A (1 1 0) slab of tetragonal Ti-Nb-Cu compound TiNb2Cu in P4mm (film thickness 9.2 Å) was studied in BEEF-vdW, where its density of electronic states g(E) within roughly 0.2 eV on either side of the Fermi level equals 1.090 states/eV per atom.
Within HISS, a film with its surfaces parallel to the (010) planes of Y-Pt-In compound YPt2In (roughly 9 angstroms thick, using the ordered phase's crystallographic axes, outermost indium atoms replaced by gallium) is found to have a WF of 4.06 eV.
A neutral Li interstitial in CsMnTe2 in P-1 (32-atom cell) was studied in N12 (remark: doubtful), where its net spin magnetic moment per cell equals 0.334 μ_B and its maximum local spin moment equals 3.743 μ_B.
Within vdW-DF, rhombohedral Mn-Fe-Co compound Mn3Fe3Co in R3m (remark: not the ground state; doubtful) is found to have a computed bandgap of 0.00 eV.
A film with its surfaces parallel to the (110) planes of Sc-Pt-Pd compound Sc2PtPd (≈9 Å thick, Pd → Ni substitution at the outermost Pd sites) was studied in HISS+SOC, where its density of electronic states g(E) within roughly 0.2 eV on either side of the Fermi level equals 0.419 states/eV per atom.
tetragonal Mg-La-Sc compound Mg6LaSc in P4/mmm was studied in mBEEF, where its density of electronic states g(E) within roughly 0.4 eV on either side of the Fermi level equals 0.512 states/eV per atom.
tetragonal MgTl2SiSe4 in I-42m was studied in TASK, where its mh* (harmonic average over directions) equals 0.742 m0.
Within HSE06, a (1 1 0) slab of orthorhombic ordered AgCl0.5Br0.5 in Fmm2 (film thickness 8.1 Å) is found to have a surface energy σ of 0.09 J/m2.
Within r2SCAN, the neutral Cl vacancy (5-fold site) in tetragonal Rb2TaSCl5 in I4mm (supercell size: 36 atoms) (remark: doubtful) is found to have a net spin magnetic moment per cell of 0.500 μ_B and a maximum local spin moment of 0.374 μ_B.
Zn-site Li in rhombohedral Sc-Au-Zn-Ga compound Sc4AuZnGa2 in R-3m (site fraction 1/4) was studied in r2SCAN, where its density of electronic states g(E) within roughly 0.4 eV on either side of the Fermi level equals 0.615 states/eV per atom.
Within r2SCAN, the neutral Co vacancy (12-fold site) in rhombohedral Zr4Co7Ge3Si3 in R3m (supercell size: 34 atoms) (remark: doubtful: the average over energy may be far from the value at the Fermi level itself, and can even change the other way) is found to have a density of electronic states g(E) within roughly 0.4 eV on either side of the Fermi level of 0.475 states/eV per atom.
Within r²SCAN+D3(BJ)-ATM, Al-site Si (site 2 of 3) in monoclinic In4Al3P3As4 in Cm (site fraction 1/9) (remark: doubtful: it includes the strain energy of another functional's geometry) is found to have a substitutional energy of 2.12 eV.
A (3 1 1) slab of L12 MnNi3 in Pm-3m (film thickness 6.3 Å) was studied in vdW-DF, where its magnetization M equals 1.34 μ_B/atom.
Within r2SCAN, orthorhombic Mg-Sc-Ni compound Mg2Sc2Ni in Fmmm is found to have a V/N of 20.1 Å³ per atom.
tetragonal Rh-Cu compound Rh8Cu in I4/mmm was studied in PBEsol, where its V/N equals 13.3 Å³ per atom.
When Sr2MgSi2O7 (P-421m) is measured, the volume is 13.81 Å³/atom (293 K, diffraction). Sr-åkermanite (Sr2MgSi2O7) in P-421m was studied in SevenNet-0 (machine-learned potential), where its V/N equals 14.3 Å³ per atom.
Within LDA, O-site Cl (site 1 of 3) in monoclinic Rb2MoO4 (site fraction 1/16) is found to have a net spin magnetic moment per cell of 1 μ_B and a maximum local spin moment of 0.595 μ_B.
Ba2HfSe4 in I4/mmm was studied in PBEsol (remark: doubtful), where its electron effective mass m* equals 0.19 m0.
Within r2SCAN, W substituting for Mn in rock-salt MnN in Fm-3m (1 in 16) (remark: not the ground state) is found to have a lattice parameter a of 4.224 Å, a mean dopant–neighbour distance over the 6 closest atoms of 2.117 Å and a volumetric strain based on volume per atom of 1.979 %.
The neutral As vacancy in tetragonal UAsS in I4/mmm (supercell size: 30 atoms) was studied in SOGGA, where its density of electronic states g(E) within roughly 0.4 eV on either side of the Fermi level equals 1.675 states/eV per atom, its spin polarization near EF equals 64.37 % and its maximum local spin moment equals 1.941 μ_B.
A (1 1 1) slab of cubic Hf6Zr2N (hafnium zirconium nitride) in Fm-3m (film thickness 10.3 Å) was studied in r2SCAN, where its surface energy σ equals 1.87 J/m2.
monoclinic Pd-Au-Sn compound Pd4Au3Sn2 in C2/m was studied in r2SCAN, where its lattice parameter a equals 8.660 Å, its b equals 4.170 Å, its cell length c equals 8.666 Å, its density ρ equals 13.64 g/cm³, its nearest-neighbor distance averaged over all atoms equals 2.772 Å and its conventional unit-cell parameter β equals 102.8 degrees.
Within PBEsol, a (10-10) slab of hexagonal U-Ir-Al compound UIrAl in P-62m (film thickness 17.7 Å) is found to have a WF of 3.19 eV.
ZrTiI5Br in Cm was studied in r2SCAN (remark: doubtful: the k-mesh, or the interpolation on it, may be too coarse), where its maximum local spin moment equals 0.832 μ_B.